Simulation summary

Q: What does DFT-r2SCAN give for Fe2BC [Amm2]?
A: The net magnetic moment is 1.3 μB per atom.

Task: estimate the AM05 result for ZnNi2AuN [P4/mmm] (fixed MgNi2AuN cell).
Answer: net magnetic moment 0.0 μB per atom

Q: What does r2SCAN+rVV10 give for Ti2Te [P63/mmc] (fixed Pt2Te cell)?
A: The net magnetic moment is 0.7 μB per atom.

Task: estimate the MS-B86bl result for VPd2Pt [P4/mmm].
Answer: net magnetic moment 0.3 μB per atom

In experiments on MnPt3 (Pm-3m), the saturation moment per atom is 1.01 μB.
Task: estimate the AM05 result for L12 MnPt3 [Pm-3m].
Answer: net magnetic moment 1.0 μB per atom

Q: What does DFT-r2SCAN give for CoAlF6 [R-3]?
A: The net magnetic moment is 0.5 μB per atom.

Q: What does r2SCAN+rVV10 give for NiO2F2 [P-1] (fixed PdO2F2 cell)?
A: The net magnetic moment is 0.0 μB per atom.

Q: What does DFT (LDA) give for CrRu2Pb [R-3m]?
A: The net magnetic moment is 0.0 μB per atom.

Q: What does DFT-r2SCAN give for CuSc2CrO6 [C2/m]?
A: The net magnetic moment is 0.3 μB per atom.

Q: What does HSE12 give for BaSrCrTaO6 [F-43m] (6 GPa) (remark: not the ground state)?
A: The net magnetic moment is 0.3 μB per atom.

Task: estimate the DFT-r2SCAN result for CaMnCr4Se8 [F-43m] (+1% axial strain along [111] at fixed cross-section).
Answer: net magnetic moment 1.2 μB per atom

Q: What does DFT (LDA) give for NaOsO3 [R-3c]?
A: The net magnetic moment is 0.0 μB per atom.